Calculated properties

HfZrTi6Mn4 (I4/mmm) was studied in GGA-PBEsol, where its formation energy per atom equals -0.2 eV/atom. Cs1 H2 N1 (P21/m, #11) was studied in SevenNet-l3i5 (machine-learned potential) (remark: doubtful: it relaxed to a cell whose proportions differ from the given one's by over 8%), where its formation energy per atom equals -0.4 eV/atom. As measured, Cs1 H2 N1 (P4/nmm) has a formation enthalpy of -118.4 kJ/mol (powder, 298.15 K, National Bureau of Standards selected thermochemical value).